Simulation summary

[GGA-PBE] Mg2Si (Fm-3m), -2.25% uniaxial strain along [110]: energy relative to the unstrained cell = 3.830 meV/atom, uniaxial stress, positive in tension = -2.501 GPa
[GGA-PBEsol] defect chalcopyrite cadmium thiogallate (I4̄): bulk modulus = 41 GPa
[revPBE] MgHgS2 (P-4m2): mean electron mass = 0.17 electron masses
[optB88-vdW] B11 ZrAg, external pressure of 3 GPa: density of states within about 0.2 eV of the Fermi level = 0.556 states/eV per atom, mean Fermi velocity = 5.087 10⁵ m/s
[HSE06@PBE] dolomite CaMgC2O6 (R-3): theoretical smallest direct gap = 7.748 eV
[PBE0@PBE] argutite (germanium dioxide): theoretical smallest direct gap = 4.151 eV [measured: band gap = 4.68 eV (rutile, 10 K, optical absorption)]
[PBEsol on HSE06 bands+SOC] Al1 Ga1 P2 (P3m1), under uniaxial strain of -2% in the [0001] direction: electron mobility at 300 K (mean over directions) = 196.7 cm²/(V s), electron mobility at 300 K (along the stress) = 87.20 cm²/(V s), electron mobility at 300 K (across the stress, on average) = 251.4 cm²/(V s), hole mobility at 300 K (mean over directions) = 148.4 cm²/(V s), hole mobility at 300 K (along the stress) = 172.1 cm²/(V s), hole mobility at 300 K (across the stress, on average) = 136.7 cm²/(V s)
[GGA-PBEsol] Ti4Fe3Re (Im-3m): density = 8.670 g/cm³, mean distance to the nearest neighbour = 2.569 Å, lattice constant a = 5.933 Å, mean distance from Re to its 8 nearest neighbours = 2.569 Å, mean distance from Fe to its 8 nearest neighbours = 2.569 Å
[optB88-vdW] half-Heusler TiPtGe (F-43m): volume = 18 Å³ per atom
[PET-OMAD-S (machine-learned potential)] rhodium dioxide (P4₂/mnm): lowest optical phonon at the zone centre (negative if imaginary) = 108.3 cm⁻¹
[GGA-PBEsol] yttrium nickel borocarbide (I4/mmm), biaxial ε∥ = -2%, (001) plane: resistivity times mean free path, ρλ (along c) = 9.714 10⁻¹⁶ Ω m², energy relative to the unstrained cell = 8.697 meV/atom, mean in-plane stress, positive in tension = -7.053 GPa
[SevenNet-l3i5 (machine-learned potential)] Co2 Rh1 Ta1 (P4/mmm): lowest optical phonon at the zone centre (negative if imaginary) = 63.19 cm⁻¹
[PBEsol on HSE06 bands+SOC] SnGeO4 (Cmmm): electron mobility at 300 K (mean over directions) = 386.7 cm²/(V s)
[GGA-PBE] cubic BAs (F-43m): shear modulus (Hill average) = 124.9 GPa, Young's modulus (Hill average) = 284.9 GPa, elastic constant C11 = 266.4 GPa, elastic constant C12 = 64.72 GPa, elastic constant C44 = 144.2 GPa [measured: shear modulus = 128 GPa (zinc blende, single crystal, from measured elastic constants), Young's modulus = 388 GPa (cubic, single crystal), C11 = 285 GPa (zinc blende, single crystal, surface acoustic waves and picosecond ultrasonics), C12 = 79.5 GPa (zinc blende, single crystal, from C11 and literature bulk modulus), C44 = 173 GPa (single crystal, 295 K, picosecond interferometry)]
[GGA-PBEsol] C2 Ta1 Ti1 (R3̄m): resistivity from phonons at 300 K (in the basal plane) = 14.18 μΩ cm, resistivity from phonons at 300 K (along c) = 13.69 μΩ cm, electron-phonon coupling constant λ = 0.488, electrons' mean free path at 300 K = 7.073 nm
[GGA-PBE] C2 Ti1 W1 (P6̄m2), fixed WMoC₂ cell: density of states within about 0.2 eV of the Fermi level = 0.703 states/eV per atom, mean Fermi velocity = 2.659 10⁵ m/s
[PET-MAD-S 1.6 (machine-learned potential)] B2 ZrRu (Pm-3m), +3% biaxial strain in the (001) plane, other dimensions held (remark: without LO-TO splitting): top optical phonon = 149 cm⁻¹
[GGA-PBEsol] Ga1 In1 N2 (P3m1): lattice constant a = 3.351 Å, lattice constant c = 5.493 Å, density = 6.609 g/cm³, mean distance to the nearest neighbour = 1.993 Å, shortest distance from In to its first shell of neighbours = 2.099 Å, longest distance from In to its first shell of neighbours = 2.166 Å
[GGA-PBEsol] zinc-blende cadmium sulfide: mean lattice thermal conductivity at 300 K = 15.78 W/(m K), mean lattice thermal conductivity at 300 K with a single isotope of each element = 16.66 W/(m K) [measured: CdS (hexagonal, P63mc): thermal conductivity = 15.9 W/(m K) (single crystal, 298 K)]
[PBEsol+D3(BJ)] zinc-blende ZnS (F4̄3m): mean electron mass = 0.16 electron masses [measured: electron mass = 0.34 m_e (zincblende, average mass at zone centre)]
[GW (G0W0@PBE)] TiSiC2 (R3m): theoretical smallest direct gap = 1.936 eV
[r²SCAN] Ag1 Sn3 (P3̄m1): energy of formation = 0.2 eV per atom
[GGA-PBEsol] Cu1 La1 Si1 (P6₃/mmc): energy of formation = -0.6 eV per atom
[LDA] Ru1 Ti1 (R3̄m): density of states within about 0.4 eV of the Fermi level = 0.295 states/eV per atom